Mg₂LaCu₂ [I4/mmm], same cell size and shape as Mg₂LaPt₂
functional: HSE03
DOS near EF (about ±0.2 eV): 0.622 states/eV per atom

NbAuAl [I4mm]
functional: r²SCAN
DOS near EF (about ±0.2 eV): 0.548 states/eV per atom
avg. Fermi velocity vF: 3.931 10⁵ m/s
unscreened plasma energy averaged over polarisation directions: 4.170 eV
intraband plasma frequency ωp (E ∥ ab): 4.693 eV
Drude plasma energy ħω_p along the c axis: 2.848 eV
product of resistivity and electron mean free path, averaged over directions: 12.82 10⁻¹⁶ Ω m²

Heusler TaCo₂Al, [110] axis strained by -2.25%, remaining dimensions unchanged
functional: TPSS
DOS near EF (about ±0.2 eV): 0.237 states/eV per atom
avg. Fermi velocity vF: 4.209 10⁵ m/s
electron spin polarization in an energy window around EF: 97.23 %
largest local magnetic moment (spin contribution): 1.021 μB
experiment: unstrained TaCo2Al (Fm-3m): ordered moment 0.75 μB (for Co)

Ta₂Pb [I4/mmm]
functional: vdW-DF3-opt1
DOS near EF (about ±0.2 eV): 0.428 states/eV per atom
avg. Fermi velocity vF: 5.239 10⁵ m/s

Ni₃Al [Fm3̄m]
functional: LDA
DOS near EF (about ±0.2 eV): 0.664 states/eV per atom
avg. Fermi velocity vF: 3.206 10⁵ m/s

TaW₂MoP₄ [P6̄m2]
functional: PBEsol+SOC
DOS near EF (about ±0.2 eV): 0.417 states/eV per atom

PtTiGeSi [Pmn2₁]
functional: optB86b-vdW
DOS near EF (about ±0.2 eV): 0.399 states/eV per atom

Rh₃Ag₂Sb [P3̄m1], under biaxial strain of -1.2% in the (0001) plane
functional: r2SCAN+SOC
DOS near EF (about ±0.2 eV): 0.772 states/eV per atom
ΔE vs. the undeformed cell: 4.860 meV/atom
average in-plane stress (tensile positive): -4.153 GPa

RuRhAl2 [P4/mmm]
functional: BEEF-vdW
DOS near EF (about ±0.2 eV): 0.419 states/eV per atom
avg. Fermi velocity vF: 5.628 10⁵ m/s
VRH shear modulus G: 112.9 GPa
E_VRH: 284.1 GPa
c11: 345.9 GPa
c12: 117.5 GPa

CsCl-type CoGa
functional: rSCAN
DOS near EF (about ±0.2 eV): 0.627 states/eV per atom
avg. Fermi velocity vF: 2.521 10⁵ m/s

Sr2Au3Ga [Pmm2]
functional: r²SCAN
DOS near EF (about ±0.2 eV): 0.514 states/eV per atom
VRH shear modulus G: 19.15 GPa
E_VRH: 51.57 GPa
Hill-averaged Poisson ratio: 0.346
vL (polycrystal): 2.990 km s⁻¹
shear sound speed (polycrystalline): 1.449 km s⁻¹

LaPdSi [P6̄m2], +2.4% axial strain in the [11̄00] direction
functional: vdW-DF-cx
remark: doubtful: it relaxed to a cell whose proportions differ from the given one's by over 8%
DOS near EF (about ±0.2 eV): 0.679 states/eV per atom
avg. Fermi velocity vF: 3.805 10⁵ m/s
ΔE vs. the undeformed cell: 2.306 meV/atom
uniaxial stress (+ tensile, − compressive): 1.776 GPa

Heusler HfPd₂Sn
functional: BEEF-vdW
DOS near EF (about ±0.2 eV): 0.409 states/eV per atom
avg. Fermi velocity vF: 5.180 10⁵ m/s
c11: 139.2 GPa
c12: 141.8 GPa
c44: 65.07 GPa

TiCu₃ [P4/mmm]
functional: r²SCAN
DOS near EF (about ±0.2 eV): 0.699 states/eV per atom
avg. Fermi velocity vF: 4.445 10⁵ m/s
unscreened plasma energy averaged over polarisation directions: 5.889 eV
intraband plasma frequency ωp (E ∥ ab): 6.183 eV
Drude plasma energy ħω_p along the c axis: 5.252 eV
product of resistivity and electron mean free path, averaged over directions: 7.369 10⁻¹⁶ Ω m²

Pt₃Rh [P6₃/mmc]
functional: PBEsol
DOS near EF (about ±0.2 eV): 1.943 states/eV per atom

CoAgSn4 [P4/mmm]
functional: TPSS
DOS near EF (about ±0.2 eV): 0.534 states/eV per atom

Sc₂InC [R3̄m]
functional: r²SCAN
DOS near EF (about ±0.2 eV): 0.389 states/eV per atom
avg. Fermi velocity vF: 4.023 10⁵ m/s
unscreened plasma energy averaged over polarisation directions: 3.737 eV
intraband plasma frequency ωp (E ∥ ab): 4.515 eV
Drude plasma energy ħω_p along the c axis: 1.067 eV
product of resistivity and electron mean free path, averaged over directions: 26.43 10⁻¹⁶ Ω m²

V₂Os₃ [I4/mmm]
functional: r²SCAN
DOS near EF (about ±0.2 eV): 0.764 states/eV per atom

SrIrAs [P63/mmc]
functional: r²SCAN
DOS near EF (about ±0.2 eV): 0.763 states/eV per atom
unscreened plasma energy averaged over polarisation directions: 5.080 eV
intraband plasma frequency ωp (E ∥ ab): 6.088 eV
Drude plasma energy ħω_p along the c axis: 1.809 eV
product of resistivity and electron mean free path, averaged over directions: 11.88 10⁻¹⁶ Ω m²
ρλ perpendicular to the c-axis: 8.479 10⁻¹⁶ Ω m²

Sn₃Te [P4/mmm]
functional: r2SCAN+rVV10
remark: doubtful
DOS near EF (about ±0.2 eV): 0.446 states/eV per atom
avg. Fermi velocity vF: 8.162 10⁵ m/s

BiTeO [I4/mmm]
functional: PBEsol
DOS near EF (about ±0.2 eV): 0.144 states/eV per atom
VRH shear modulus G: 14.63 GPa
E_VRH: 41.01 GPa
c11: 103.6 GPa
c12: 69.62 GPa
c13: 46.09 GPa

SrMgIrGa [R3m], same cell size and shape as SrMgNiGa
functional: r²SCAN
DOS near EF (about ±0.2 eV): 0.529 states/eV per atom
unscreened plasma energy averaged over polarisation directions: 4.620 eV
intraband plasma frequency ωp (E ∥ ab): 5.520 eV
Drude plasma energy ħω_p along the c axis: 1.759 eV
product of resistivity and electron mean free path, averaged over directions: 16.11 10⁻¹⁶ Ω m²
ρλ perpendicular to the c-axis: 11.73 10⁻¹⁶ Ω m²

SrLaAu₂P₂ [P3̄m1]
functional: PBEsol
DOS near EF (about ±0.2 eV): 0.370 states/eV per atom
VRH shear modulus G: 45.30 GPa
E_VRH: 115.6 GPa
c11: 179.0 GPa
c12: 73.83 GPa
c13: 47.62 GPa

Y₂ScAl₆ [P6/mmm], same cell size and shape as Y₂ScGa₆
functional: LAK
remark: doubtful
DOS near EF (about ±0.2 eV): 0.503 states/eV per atom

TiCo₃Al₂ [P4/mmm]
functional: PBEsol+SOC
DOS near EF (about ±0.2 eV): 0.609 states/eV per atom
largest local magnetic moment (spin contribution): 0.361 μB
maximum on-site orbital magnetic moment (absolute value): 0.017 μB

In₃Ga₂N₄As [R3m], +0.75% axial strain in the [0001] direction
functional: r²SCAN
DOS near EF (about ±0.2 eV): 0.053 states/eV per atom
ΔE vs. the undeformed cell: 0.515 meV/atom
uniaxial stress (+ tensile, − compressive): 1.510 GPa

Nb₅Cu [Cmmm]
functional: r²SCAN
DOS near EF (about ±0.2 eV): 1.032 states/eV per atom

Al₅GaSn [P4/mmm], same cell size and shape as Mg₅GaSn
functional: HSE06
DOS near EF (about ±0.2 eV): 0.347 states/eV per atom

Ta₂Se₃ [P2₁/m], under biaxial strain of +2.4% in the (100) plane
functional: HSE06
DOS near EF (about ±0.2 eV): 0.270 states/eV per atom
ΔE vs. the undeformed cell: 10.34 meV/atom
average in-plane stress (tensile positive): 3.452 GPa

Zr₃Sn [P6₃/mmc]
functional: PBEsol
DOS near EF (about ±0.2 eV): 0.831 states/eV per atom

CdI2-type TiTe₂
functional: LDA
DOS near EF (about ±0.2 eV): 0.477 states/eV per atom
avg. Fermi velocity vF: 4.645 10⁵ m/s

In₃GaPSb₃ [R3m], at 1.5 gigapascals
functional: PBEsol
DOS near EF (about ±0.2 eV): 0.043 states/eV per atom